First-principles data

Na2KRbSeS (space group Imm2)
functional: HSE
computed energy gap: 3.12 eV

tantalum oxide Ta2O5 (space group C2/m), +2% biaxial strain in (100), no Poisson relaxation
functional: AM05
computed minimum vertical band gap: 3.164 eV
measured: unstrained Ta2O5 (Amm2): band gap 4.0 eV (powder, diffuse reflectance)

Ca-Pt-Au compound CaPtAu2 (space group P4/mmm)
functional: optPBE-vdW
average volume per atom: 19.0 A^3/atom

strontium bismuth oxide Sr2Bi2O7 (space group Imma)
functional: M06-SX
computed minimum vertical band gap: 2.348 eV

hafnium tin hydride Hf3SnH (space group Pm-3m)
functional: HSE
remark: without LO-TO splitting
highest phonon wavenumber at q = 0 (without LO–TO splitting): 848 cm^-1

SrCaO2 (space group R-3m), -4.5% biaxial strain in the (11-20) plane
functional: r²SCAN
softest optical mode frequency at q = 0 (negative if unstable): 150.4 cm^-1
mean κ_lat (T = 300 K): 12.37 W m⁻¹ K⁻¹
lattice thermal conductivity perpendicular to the c axis at room temperature: 12.39 W m⁻¹ K⁻¹
κph ∥ c at room temperature: 12.32 W m⁻¹ K⁻¹
mean κ_lat of the monoisotopic crystal at room temperature: 12.49 W m⁻¹ K⁻¹

Ru-Rh-Pt-Al compound RuRhPtAl3 (space group Amm2), -1.5% (001) biaxial strain
functional: TM
mean density of states in a window of roughly ±0.2 eV centred on EF: 0.209 states/eV per atom

tantalum molybdenum tungsten carbide Ta2MoWC2 (space group P3m1)
functional: MS-B86bl
average volume per atom: 13.1 A^3/atom

Hf2SSe3 (space group Pm)
functional: r²SCAN+D3(BJ)
unit-cell parameter a: 6.151 Å
lattice parameter b: 3.720 Å
length of lattice vector c: 6.441 Å
density ρ: 7.053 g/cm3
mean NN distance: 2.603 Å
conventional unit-cell parameter β: 90.12 °

Hg3Zn3Se2S4 (space group Cm)
functional: HISS
remark: without LO-TO splitting
highest phonon wavenumber at q = 0 (without LO–TO splitting): 328 cm^-1

CuCNSe (space group R3m)
functional: vdW-DF-cx
Debye temperature from elastic constants: 214.7 K

cobalt aluminum silicide Co2Al2Si (space group P-3m1)
functional: HSE
C33: 318.8 GPa
C44: 118.3 GPa
Poisson's ratio (Voigt–Reuss–Hill average): 0.258
vL (polycrystal): 7.745 km/s
vt (polycrystal): 4.424 km/s
Debye temperature from elastic constants: 630.8 K

Au3PSSe3 (space group Cm)
functional: r²SCAN
remark: without LO-TO splitting
highest phonon wavenumber at q = 0 (without LO–TO splitting): 432 cm^-1

barium platinum nitride Ba3PtN (space group Pm-3m)
functional: GGA-PBEsol
average volume per atom: 29.6 A^3/atom

yttrium copper manganese germanide YCuMnGe2 (space group I-4m2), -0.75% uniaxial strain parallel to [110]
functional: r²SCAN+rVV10
mean density of states in a window of roughly ±0.2 eV centred on EF: 0.394 states/eV per atom
degree of spin polarisation around EF: -36.83 %
maximum local spin moment: 3.615 μ_B
strain-induced change in total energy: 0.430 meV/atom
uniaxial stress σ (positive in tension): -1.057 GPa

yttrium indium nitride Y5InN6 (space group P2/m), +1.6% (010) biaxial strain
functional: r²SCAN+D3(BJ)
average volume per atom: 14.5 A^3/atom

Au2BaBP (space group I4mm)
functional: DFT-LDA
average volume per atom: 21.5 A^3/atom

aluminum gallium telluride AlGaTe3 (space group Cc), -2% (100) biaxial strain
functional: HSE12s
average volume per atom: 31.3 A^3/atom

Hf2WNi (space group P4/mmm)
functional: SevenNet-l3i5 (machine-learned potential)
average volume per atom: 17.2 A^3/atom

CGeSi8 (space group R3m)
functional: HSE
mean density of states in a window of roughly ±0.2 eV centred on EF: 0.021 states/eV per atom

ZnPt2In (space group Pmm2), +1% biaxial strain in the (010) plane
functional: MACE-MPA-0 (machine-learned potential)
softest optical mode frequency at q = 0 (negative if unstable): 41.18 cm^-1

GaInPSb (space group Pmm2), +3% uniaxial strain parallel to [100]
functional: GGA-PBEsol
average volume per atom: 27.1 A^3/atom

ZnCdTe2 (space group P-4m2)
functional: r²SCAN
mean κ_lat (T = 300 K): 6.302 W m⁻¹ K⁻¹
lattice thermal conductivity perpendicular to the c axis at room temperature: 6.630 W m⁻¹ K⁻¹
mean κ_lat of the monoisotopic crystal at room temperature: 6.460 W m⁻¹ K⁻¹
measured: Cd0.5Zn0.5Te (alloy, F-43m): thermal conductivity 2.473 W/(m K) (295 K, photopyroelectric diffusivity and effusivity)

CdZn4Te5 (space group R3m)
functional: PET-OMAD-S (machine-learned potential)
C44: 18.35 GPa
Poisson's ratio (Voigt–Reuss–Hill average): 0.306
vL (polycrystal): 3.583 km/s
vt (polycrystal): 1.894 km/s
Debye temperature from elastic constants: 204.7 K